Calculated properties

Q: What does GGA-PBE give for cristobalite-type aluminum phosphate (I-4) (remark: doubtful)?
A: The Poisson's ratio (Hill average) is 0.091.
When AlPO4 (α-quartz type, P3121) is measured, the Poisson's ratio is 0.09 (298 K, Hill average from single-crystal constants, ultrasonic pulse).

Q: What does optB88-vdW give for rock-salt MgS (Fm-3m)?
A: The Poisson's ratio (Hill average) is 0.181, the longitudinal speed of sound in a polycrystal is 7.729 km/s, the transverse speed of sound in a polycrystal is 4.823 km/s and the elastic Debye temperature is 603.6 K.

Q: What does LDA give for cubic barium stannate (Pm-3m)?
A: The Poisson's ratio (Hill average) is 0.239, the longitudinal speed of sound in a polycrystal is 6.422 km/s, the transverse speed of sound in a polycrystal is 3.759 km/s and the elastic Debye temperature is 520.1 K.
When it is measured, the Poisson's ratio is 0.221 (polycrystal, 95% dense, ultrasonic pulse-echo), the longitudinal speed of sound is 6.37 km/s (at 95% of full density, at room temperature, by ultrasonic pulse-echo, on a polycrystal), the transverse speed of sound is 3333 m/s (cubic, single crystal, 298 K) and the Debye temperature is 522 K (ceramic, from elastic constants, 95% dense, ultrasonic pulse-echo).

Task: estimate the GGA-PBE result for SrTiO3 (Pm-3m) (on the lattice of SrZrO3).
Answer: Poisson's ratio (Hill average) 0.160, longitudinal speed of sound in a polycrystal 6.083 km/s, transverse speed of sound in a polycrystal 3.870 km/s and elastic Debye temperature 518.8 K
As measured, unstrained SrTiO3 (I4/mcm) has a Debye temperature of 495 K (single crystal, calorimetric, relaxation calorimetry). As measured, unstrained SrTiO3 (perovskite structure, Pm-3m) has a longitudinal speed of sound of 8.03 km/s (polycrystal). As measured, unstrained SrTiO3 (perovskite, cubic, Pm-3m) has a Poisson's ratio of 0.226 (298 K, Hill average of single-crystal constants, ultrasonic pulse) and a transverse speed of sound of 4.778 km/s (298 K, Hill average of single-crystal constants, ultrasonic pulse).

Q: What does GGA-PBE give for cubic lead titanate (Pm-3m) (on the lattice of PbZrO3)?
A: The Poisson's ratio (Hill average) is 0.236, the longitudinal speed of sound in a polycrystal is 4.638 km/s, the transverse speed of sound in a polycrystal is 2.725 km/s and the elastic Debye temperature is 368.1 K.
As measured, unstrained PbTiO3 (perovskite, P4mm) has a Poisson's ratio of 0.2 (ceramic, approximate). As measured, unstrained PbTiO3 (P4mm) has a Debye temperature of 337 K (polycrystal, calorimetric, specific heat).

Task: estimate the GGA-PBE result for perovskite rubidium manganese fluoride (Pm-3m) (remark: not the ground state).
Answer: Poisson's ratio (Hill average) 0.303, longitudinal speed of sound in a polycrystal 4.870 km/s, transverse speed of sound in a polycrystal 2.589 km/s and elastic Debye temperature 342.5 K
As measured, it has a Poisson's ratio of 0.283 (perovskite (cubic), 295 K, Hill average from single-crystal constants, ultrasonic pulse), a longitudinal speed of sound of 5.109 km/s (cubic perovskite, 295 K, Hill average of single-crystal elastic constants, ultrasonic pulse), a transverse speed of sound of 2.811 km/s (cubic perovskite, 295 K, Hill average of single-crystal elastic constants, ultrasonic pulse) and a Debye temperature of 376.6 K (perovskite (cubic), 295 K, from elastic constants, from room-temperature elastic constants, Hill average).

Task: estimate the GGA-PBE result for cubic cadmium gallium nitride Cd3GaN (Pm-3m).
Answer: Poisson's ratio (Hill average) 0.408, longitudinal speed of sound in a polycrystal 3.341 km/s, transverse speed of sound in a polycrystal 1.316 km/s and elastic Debye temperature 163.2 K

Q: What does GGA-PBEsol give for cubic cesium platinum hydride Cs2PtH6 (Fm-3m)?
A: The Poisson's ratio (Hill average) is 0.323, the longitudinal speed of sound in a polycrystal is 2.180 km/s, the transverse speed of sound in a polycrystal is 1.115 km/s and the elastic Debye temperature is 138.9 K.